formula	symmetry	system	method	remark	result	measured
MnFe3Co2SnSi	P-4m2	-	PBEsol	-	unit-cell edge length a 4.008 Å; lattice constant c 5.803 Å; ρ_calc 8.679 g/cm³; average nearest-neighbour interatomic distance 2.440 Å; average distance between Mn and its 8 nearest neighbours 2.407 Å; average distance between Fe and its 8 nearest neighbours 2.499 Å	-
Hf1 Nb2 P1 (010) surface	Cmcm	9.8 Å slab	TM	-	calculated electronic band gap 0.00 eV	-
CsZnCd3PAs2	Fmmm	-	N12	-	cell volume per atom 25.4 Å^3/atom	-
Fe1 Pt2 (11-20) surface	P63/mmc	8.6 Å slab	PBEsol	-	N(E) within ~0.2 eV of EF 0.923 states/eV per atom; largest local magnetic moment (spin contribution) 3.251 μB	-
Ir1 Nb3 Pt2 (110) surface	P4/mmm	7.9 Å slab	PBEsol	-	workfunction 4.57 eV	-
ordered ScP0.5As0.5	R-3m	-	PBEsol	-	cell volume per atom 18.9 Å^3/atom	-
TiAg4	I4/m	(100) surface, 6.4 Å film	vdW-DF-cx	-	workfunction 4.25 eV	-
RaPdO2	Cmcm	P substituting for O, 1 in 16	HSE06	-	substitutional energy 3.06 eV	-
Cu2 Nb1 Zr3	P4/mmm	-	r2SCAN	-	N(E) within ~0.4 eV of EF 1.117 states/eV per atom	-
Ag1 Cu1 Sc1 Y1	P4mm	Li_Cu, substitution level 1/8	r²SCAN+SOC	doubtful: it includes the strain energy of another functional's geometry	substitutional energy 0.77 eV	-
Ga8 Mg3 Sr3	C2/m	Mg_Sr (q = 0) (site 1 of 2), 28 atoms per supercell	HSE06	-	N(E) within ~0.4 eV of EF 0.267 states/eV per atom	-
Pd2 Ta1	Immm	Cd_Ta, substitution level 1/9	HISS	-	N(E) within ~0.4 eV of EF 0.419 states/eV per atom	-
Mg4 Pt2 Y1	P42/mnm	B_i (q = 0), 28 atoms per supercell	AM05	-	N(E) within ~0.4 eV of EF 0.497 states/eV per atom	-
Sc2AuGa3	P3m1	(11-20) surface, 10.8 Å film	HSE06	-	calculated electronic band gap 0.00 eV	-
Hg5 S6 Zn1	P3m1	Ag_Hg (site 2 of 5), substitution level 1/20	r²SCAN+D3(BJ)	doubtful: the moment doesn't fit the electron count, so bands are partly filled on this k-mesh	total spin magnetic moment of the cell 0.550 μB; largest local magnetic moment (spin contribution) 0.077 μB	-
Ca1 I3 Tl1	-	Hg_Tl in a sheet, substitution level 1/6	PBEsol	doubtful	EA 4.85 eV	-
La2NiO4	Cmce	Ba substituting for La, 12.5% Ba	PBE0	doubtful: the run may have ended in a false, metastable or unconverged electronic or spin state	calculated max. energy gap near EF 0.648 eV; calculated E_gap (HOMO-LUMO) 0.000 eV	undoped La2NiO4 (Cmce): optical gap = 4.0 eV (for charge-transfer excitations, at an unstated temperature)
Cd1 Ga23 Sc8	P4/mmm	-	r2SCAN	-	N(E) within ~0.4 eV of EF 0.318 states/eV per atom	-
Mg3YZn3	P63/m	(0001) surface, 6.8 Å film	PBEsol	-	E_surf 1.03 J/m^2	-
Al3 Zn3 Zr2	Pmmm	Hf_Zr, substitution level 1/8	HSE06	-	substitutional energy 0.42 eV	-
K4PtP2	R-3m	Ba substituting for K (6-fold site), 1 in 16	HSE12s	doubtful: a missing or small moment may come from starting with too little spin, or none	N(E) within ~0.4 eV of EF 0.604 states/eV per atom	-
In1 N1 O1 Zn1 (100) surface	Pca21	11.7 Å slab	r2SCAN	-	calculated Eg^dir 0.702 eV	-
Ag5 Au4 In1 (100) surface	C2/m	7.2 Å slab	PBEsol	doubtful	N(E) within ~0.2 eV of EF 0.230 states/eV per atom	-
ordered Hg0.5Zn0.5S0.25Te0.75	Cm	-	HSE12	-	calculated Eg^dir 0.908 eV; hole eff. mass (directional harmonic avg.) 0.219 mₑ	-
Ru5 Sc4 W1 (101) surface	P4/mmm	12.3 Å slab	OFR2	-	N(E) within ~0.2 eV of EF 0.708 states/eV per atom	-
MnNi3	I4/mmm	(100) surface, 5.2 Å film	r2SCAN	not the ground state	workfunction 4.67 eV	-
Al1 Co4 Sc1	F-43m	Ni_Co, substitution level 1/16	HSE06	doubtful: the cells may be in different spin or electronic states, so their differences needn't come from the stated change	N(E) within ~0.4 eV of EF 0.348 states/eV per atom; spin polarisation in the vicinity of the Fermi level -3.87 %; total spin magnetic moment of the cell 25.04 μB; largest local magnetic moment (spin contribution) 1.943 μB	-
Cd4SSe2Te	Pma2	-	HSE06	-	calculated max. energy gap near EF 1.266 eV; calculated E_gap (HOMO-LUMO) 1.266 eV	-
Ge3Si11C2	P1	neutral Si vacancy (site 6 of 11), 32-atom cell	HSEsol	-	N(E) within ~0.4 eV of EF 0.109 states/eV per atom	-
In1 Sn3	I4/mmm	-	PET-MAD-S 1.6 (machine-learned potential)	doubtful: it relaxed to a cell whose proportions differ from the given one's by over 8%	C11 50.10 GPa; C12 51.33 GPa; C13 41.93 GPa; C33 45.53 GPa; C44 11.96 GPa	-
LaAg8Cu4	C2/m	-	rMS-RPBEl	-	N(E) within ~0.4 eV of EF 0.353 states/eV per atom	-
Co1 Si1 V1	Pnma	-	HSE06	-	N(E) within ~0.4 eV of EF 0.250 states/eV per atom	-